According to PET-OMat-S (machine-learned potential), HfSc$_2$PdCu$_2$Zn$_3$ (Amm2, orthorhombic) has a V/N of 16.6 Å³/atom.
At the DFT-HSE06 level, Sc$_5$NiAg$_4$ (P4/mmm, tetragonal) shows a V/N of 19.3 Å³/atom.
At the DFT-PBEsol level, CaOs$_4$Sb$_{12}$ skutterudite shows a V/N of 23.8 Å³/atom.
At the DFT-r2SCAN level, cubic sodium tantalate shows a V/N of 12.3 Å³/atom. Measurements on NaTaO3 (Pm-3m) find a volume of 12.15 Å³/atom (diffraction).
According to DFT-r2SCAN, BaAgBr$_6$ (R$\bar{3}$m, rhombohedral) has a V/N of 31.6 Å³/atom.
At the DFT-PBEsol level, SrSiO3 (Pm-3m) (-0.5% biaxial strain in the (001) plane) shows a V/N of 9.7 Å³/atom. Measurements on unstrained SrSiO3 (C2/c) find a volume of 14.92 Å³/atom (293 K, diffraction).
According to r²SCAN+rVV10, Fe2Ga2O5 (P-3m1) (spins ferromagnetic) has a V/N of 10.8 Å³/atom.
According to PET-OMAD-S (machine-learned potential), Sr2IrPt3Tl4 (P-4m2) has a V/N of 23.3 Å³/atom.
At the DFT-r2SCAN level, Ag2HgGeO4 (Ama2, #40) shows a V/N of 15.3 Å³/atom.
According to rev-vdW-DF2, SnSSe (P6$_3$mc, hexagonal) has a V/N of 24.8 Å³/atom.
According to DFT-PBEsol, Mo$_5$Cr$_3$ (P4/mmm, tetragonal) has a V/N of 13.8 Å³/atom.
At the DFT-PBEsol level, MgLa3N (Pmmm) (-1% biaxial strain in the (010) plane) shows a V/N of 26.4 Å³/atom.
At the DFT-PBEsol level, TiNb$_6$ (I4/mmm, tetragonal) shows a V/N of 17.3 Å³/atom.
At the PET-OMAD-S (machine-learned potential) level, Hg5SSeTe3 (R3m) ((0001)-plane biaxial strain: +1.6%) shows a V/N of 32.1 Å³/atom.
At the PET-OMat-S (machine-learned potential) level, ThCr2Si2-type NpCo$_2$Si$_2$ shows a V/N of 14.5 Å³/atom.
At the MS-B86bl level, LaYGeN2O2 (P3m1) shows a V/N of 17.2 Å³/atom.
According to PET-OMat-S (machine-learned potential), HfIr6Ge6 (P6/mmm) has a V/N of 16.2 Å³/atom.
According to PET-OMAD-S+D3(BJ) (machine-learned potential), C32H30O8S2 (P-1) (at 1.5 GPa) has a V/N of 8.4 Å³/atom. Measurements on C32H30O8S2 (P-1) at ambient pressure find a volume of 9.78 Å³/atom (100 K, diffraction).
At the r²SCAN-L level, bismuth iridate pyrochlore (+1.5% biaxial strain parallel to (111)) shows a V/N of 13.0 Å³/atom.
According to r²SCAN+D3(BJ), tetragonal bismuth oxybromide (P4/nmm, tetragonal) (-1.5% biaxial strain parallel to (001)) has a V/N of 20.8 Å³/atom. Experiment gives unstrained BiOBr (P4/nmm) a volume of 20.64 Å³/atom (diffraction).
At the rev-vdW-DF2 level, Ta$_2$SnTe$_3$S$_3$ (Cm, monoclinic) shows a V/N of 24.8 Å³/atom.
According to DFT-PBEsol, RhCuSn$_3$ (I4mm, tetragonal) has a V/N of 19.4 Å³/atom.
According to DFT (LDA), MnPtNi$_2$N (P4/mmm, tetragonal) (all spins aligned parallel) has a V/N of 10.5 Å³/atom.
At the rigid-ion Morse (force field) level, ZnGe$_2$O$_5$ (C2/c, monoclinic) shows a V/N of 11.3 Å³/atom.
According to Tersoff (force field), wurtzite beryllium oxide (P6$_3$mc, hexagonal) (under uniaxial strain of -3.6% in the [1$\bar{1}$00] direction) has a V/N of 7.2 Å³/atom. When unstrained BeO (P63mc) is measured, the volume is 6.90 Å³/atom (diffraction).
At the MACE-MPA-0 (machine-learned potential) level, iron disilicide (C2/m, monoclinic) shows a V/N of 12.0 Å³/atom. As measured, FeSi2 (P4/mmm) has a volume of 12.47 Å³/atom (diffraction).
At the DFT-HSE06 level, Mg$_3$TeSe$_2$ (Immm, orthorhombic) (+1% biaxial strain parallel to (010)) shows a V/N of 22.5 Å³/atom.
At the DFT-HSE06 level, Co8Cu (I4/mmm) (remark: doubtful: it relaxed to a cell whose proportions differ from the given one's by over 8%) shows a V/N of 11.9 Å³/atom.
According to DFT-PBEsol, Ga3Al5As8 (Cm) has a V/N of 22.8 Å³/atom.
At the vdW-DF level, La$_2$BiO$_2$ (I4/mmm, tetragonal) shows a V/N of 25.1 Å³/atom.
According to DFT (LDA), CFN (Imm2, orthorhombic) (remark: doubtful) has a V/N of 14.1 Å³/atom.
According to DFT-PBEsol, As4SSe5 (C2/m) has a V/N of 22.9 Å³/atom.